Benchmark for Mn5(AsO4)3Cl (P63/m)

Volume. Calculations give 12.61 Å³/atom with r²SCAN+U. Measurements give 12.53 Å³/atom (296 K, diffraction).